Crystal & Space group & Case & Theory & Remark & Result & experiment \\
\hline
WB4 & P63/mmc & - & SevenNet-l3i5 (machine-learned potential) & - & average volume per atom 8.5 Å^3/atom & - \\
alpha-SnS & Pnma & +1.2% biaxial strain in the (010) plane & mBEEF & - & theoretical lowest direct bandgap 1.596 eV & unstrained SnS (Pnma): smallest direct gap 1.23 eV (20 K, photoreflectance) \\
Y$_2$MgF$_8$ & C2/m & -1.5% uniaxial strain along [010] & HSE06+BSE & - & binding energy of the lowest zero-momentum exciton 2.252 eV; photon energy of the first optically allowed exciton resonance 7.695 eV; index of refraction at 589 nm (excitons included) 1.586 & - \\
Y$_2$La$_2$Ge$_2$O & I4/mmm & - & r2SCAN & - & heat of formation -1.59 eV/atom & - \\
Mg$_4$Rb$_2$KCsSb$_4$ & I4mm & - & PBEsol & - & average volume per atom 33.4 Å^3/atom & - \\
TbRu2B2 & I4/mmm & - & PBEsol & without LO-TO splitting & ω$_{max}$(Γ) 565 cm-1 & - \\
CsCl-type KH & Pm-3m & - & optPBE-vdW & without LO-TO splitting & ω$_{max}$(Γ) 408 cm-1 & - \\
Y2TiNbGe2 & P-4m2 & - & PBEsol & - & DOS spin polarization near E$_F$ 17.99 %; G$_{VRH}$ 49.37 GPa; Young's modulus E in the Hill approximation 127.4 GPa; single-crystal elastic constant C11 137.7 GPa; single-crystal elastic constant C12 101.2 GPa; single-crystal elastic constant C13 63.87 GPa & - \\
In3AlAs3Bi & R3m & - & PBEsol & - & lowest optical phonon frequency at Γ (imaginary shown as negative) 21.94 cm-1 & - \\
AlHg$_2$CuTe$_4$ & I-42m & - & MACE-MPA-0 (machine-learned potential) & - & bulk modulus K 40 GPa & - \\
Zn$_4$S$_3$Te & R3m & -4.5% uniaxial strain along [0001] & PET-OMAD-S (machine-learned potential) & without LO-TO splitting & ω$_{max}$(Γ) 353 cm-1 & - \\
PbPtAsO$_6$ & P312 & - & HSE06 & without LO-TO splitting & ω$_{max}$(Γ) 668 cm-1 & - \\
La6Al2O & Fm-3m & - & SevenNet-0 (machine-learned potential) & without LO-TO splitting & ω$_{max}$(Γ) 129 cm-1 & - \\
SnCdPb$_3$Te$_5$ & R3m & - & rev-vdW-DF2 & - & electron band mass 0.12 m0 & - \\
Sn$_4$Au$_2$Pd & R-3m & +2% uniaxial strain along [0001] & MVS & - & N(E) within ~0.2 eV of E$_F$ 0.377 states/eV per atom & - \\
CoMnZrGe & F-43m & +3% biaxial strain in the (001) plane, other dimensions held & SevenNet-0 (machine-learned potential) & - & lowest optical phonon frequency at Γ (imaginary shown as negative) 58.29 cm-1 & - \\